Simulation summary

With DFT (PBEsol), we obtain for AlGaAs2 [P3m1] a density of 4.488 g/cc, an average distance from each atom to its closest neighbor of 2.453 Å, a lattice parameter along the a axis of 4.000 Å, a unit-cell parameter c of 6.584 Å and an average As-site bond length (4 nearest neighbors) of 2.456 Å. With PET-OMat-S (machine-learned potential), we obtain for SnSi<sub>3</sub> [P-4m2] (-1.5% biaxial strain in the (001) plane) an energy relative to the unstrained structure of 3.763 meV per atom and an average in-plane normal stress (+ tensile, − compressive) of -1.752 GPa. With SevenNet-l3i5 (machine-learned potential), we obtain for Al2Cu [I4/mmm] (at 6 GPa) a lowest zone-centre optic mode frequency (negative when imaginary) of 172.0 1/cm. With DFT (PBE), we obtain for TiZr<sub>2</sub>TaSi<sub>4</sub> [Pmm2] (+0.8% uniaxial strain along [010]) a distance from silicon to the furthest atom in its first coordination sphere of 3.094 Å and an average lateral strain of -0.361 %. With DFT (PBEsol), we obtain for In<sub>3</sub>GaN<sub>3</sub>As [Pm] (-3.6% uniaxial strain along [100]) a N(E) within ~0.2 eV of E<sub>F</sub> of 0.111 states/eV per atom, an energy relative to the unstrained structure of 12.03 meV per atom and a longitudinal stress in uniaxial tension (+) or compression (−) of -6.024 GPa. Calculations on In<sub>2</sub>Ga<sub>3</sub>P<sub>5</sub> [R3m] with GFN1-xTB (tight binding) yield a lowest zone-centre optic mode frequency (negative when imaginary) of 37.54 1/cm. Experimentally, Fe (Im-3m) has a shear modulus of 80 GPa (α, 298 K), a Young's modulus of 207 GPa (ingot iron) and a C11 of 228 GPa (single crystal, 298 K, adiabatic). With AM05, we obtain for bcc Fe [Im-3m] a N(E) within ~0.2 eV of E<sub>F</sub> of 0.934 states/eV per atom, an average band velocity magnitude at E<sub>F</sub> of 4.137 10⁵ m/s, a spin polarization P close to the Fermi level of 46.09 %, a Voigt–Reuss–Hill shear modulus of 99.49 GPa, an E<sub>VRH</sub> of 258.7 GPa and a second-order elastic constant C<sub>11</sub> of 306.7 GPa. In experiments on AlN (F-43m), the smallest direct gap is 5.93 eV (film, spectroscopic ellipsometry). Calculations on cubic AlN [F-43m] with HSE06@PBE yield a calculated minimum direct band gap of 5.687 eV. With DFT (PBE), we obtain for Hf<sub>4</sub>S<sub>7</sub>Se [R3m] (remark: doubtful) a unit-cell parameter c of 17.99 Å. Calculations on ScGaN<sub>2</sub> [Fd-3m] with revPBE (remark: doubtful: it includes the strain energy of another functional's geometry) yield an enthalpy of formation of -0.95 eV/atom. With Stillinger-Weber (force field), we obtain for Hg5SSe3Te [Imm2] (remark: without LO-TO splitting) a top zone-centre optical mode of 333 1/cm. Calculations on MgCd<sub>2</sub>Zn<sub>3</sub>O<sub>6</sub> [P3m1] with PBE+D3(BJ) (remark: doubtful: it includes the strain energy of another functional's geometry) yield an enthalpy of formation of -1.39 eV/atom. Calculations on LaTaN<sub>2</sub>O [Fmmm] (-1% uniaxial strain along [010]) with r2SCAN meta-GGA yield a distance from tantalum to the furthest atom in its first coordination sphere of 2.074 Å and an average lateral strain of 0.231 %. With DFT (PBEsol), we obtain for AuInMn<sub>3</sub>O<sub>8</sub> [Cm] a largest on-site spin moment of 2.807 μB. With DFT (PBEsol), we obtain for Pt<sub>7</sub>Si<sub>4</sub> [Imm2] (at 8 GPa) a lattice parameter along the a axis of 3.715 Å, a unit cell dimension b of 11.80 Å, a unit-cell parameter c of 7.053 Å, a density of 15.87 g/cc, an average distance from each atom to its closest neighbor of 2.403 Å and a shortest Si nearest-neighbour distance of 2.338 Å. With r2SCAN meta-GGA, we obtain for Ca<sub>3</sub>O<sub>2</sub>Se [P-3m1] an effective mass of electrons of 0.50 mₑ. Calculations on SnGeSi<sub>4</sub>N<sub>8</sub> [Pm] (+1% biaxial strain in the (001) plane, other dimensions held) with MACE-MPA-0 (machine-learned potential) yield an energy relative to the unstrained structure of 2.915 meV per atom and an average in-plane normal stress (+ tensile, − compressive) of 3.839 GPa. Calculations on Li<sub>2</sub>InSn [Fm-3m] (at 4 GPa) with PET-OMAD-S (machine-learned potential) yield a lowest zone-centre optic mode frequency (negative when imaginary) of 99.36 1/cm. With DFT (PBE), we obtain for PdAg5Sn2 [Pmm2] (+2% biaxial strain in the (100) plane) an average in-plane normal stress (+ tensile, − compressive) of 2.324 GPa. Experimentally, Sr2TiO4 (I4/mmm) has a = 3.876, c = 12.561 Å (tetragonal layered perovskite, powder, from SrCO3 + TiO(OH)2, annealed 1100 C, X-ray diffraction) and a density of 4.7 g/cm³. With DFT (PBEsol), we obtain for Ruddlesden-Popper Sr<sub>2</sub>TiO<sub>4</sub> a lattice parameter along the a axis of 3.876 Å, a unit-cell parameter c of 12.52 Å, a density of 5.069 g/cc, an average distance from each atom to its closest neighbor of 2.100 Å, a shortest O nearest-neighbour distance of 1.938 Å and a distance from oxygen to the furthest atom in its first coordination sphere of 1.984 Å. Calculations on Cd<sub>2</sub>SSe [P3m1] (on the lattice of Hg2SSe) with HSE06 hybrid DFT yield a calculated minimum direct band gap of 1.689 eV. Calculations on 2H-WSSe [P63mc] (+2% biaxial strain in the (0001) plane, other dimensions held) with optB88-vdW yield an effective mass of electrons of 0.50 mₑ. With DFT-LDA, we obtain for RhSe<sub>2</sub> [P-3m1] a N(E) within ~0.2 eV of E<sub>F</sub> of 0.623 states/eV per atom and an average band velocity magnitude at E<sub>F</sub> of 5.046 10⁵ m/s. Calculations on MnSi2 [I4/mmm] with DFT-LDA (remark: without LO-TO splitting) yield a top zone-centre optical mode of 505 1/cm. With DFT (PBE), we obtain for HfSi<sub>2</sub>C<sub>3</sub> [P6<sub>3</sub>mc] (on the lattice of TiSi2C3) (remark: without LO-TO splitting) a top zone-centre optical mode of 943 1/cm. When Sc (P63/mmc) is measured, the shear modulus is 28.8 GPa (296 K, low reliability). When Sc (hcp, P63/mmc) is measured, the Young's modulus is 75.5 GPa. Calculations on Sc [Fm-3m] with DFT (PBEsol) yield a N(E) within ~0.2 eV of E<sub>F</sub> of 1.843 states/eV per atom, an average band velocity magnitude at E<sub>F</sub> of 2.772 10⁵ m/s, a Voigt–Reuss–Hill shear modulus of 25.05 GPa, an E<sub>VRH</sub> of 65.10 GPa, a second-order elastic constant C<sub>11</sub> of 74.09 GPa and a second-order elastic constant C<sub>12</sub> of 44.11 GPa. With GW (G0W0@PBE), we obtain for SiH [P-3m1] (-3% biaxial strain in the (0001) plane) a calculated minimum direct band gap of 3.477 eV. Measurements on Bi2O3 (α, P21/c) find a density of 9.2 g/cm³ (directly measured density). Calculations on Bi2O3 [P-3m1] with r2SCAN meta-GGA yield a density of 10.07 g/cc, an average distance from each atom to its closest neighbor of 2.374 Å, a lattice parameter along the a axis of 3.864 Å, a unit-cell parameter c of 5.942 Å and a shortest Bi nearest-neighbor distance of 2.302 Å. Calculations on Ti8CN3 [P2/m] (+3% uniaxial strain along [010]) with r2SCAN meta-GGA yield a volume of 12.7 Å³/atom. With DFT (PBE), we obtain for Fe3CuSbP [Pmc21] an enthalpy of formation of 0.04 eV/atom. Calculations on BaBeTe<sub>2</sub> [R-3m] with WC yield a volume of 29.2 Å³/atom. With DFT (PBEsol), we obtain for Li<sub>3</sub>CuC<sub>2</sub>O<sub>6</sub> [C2/m] (at 12 GPa) (remark: doubtful) a direction-averaged hole mass m<sub>h</sub> (harmonic mean) of 1.945 mₑ.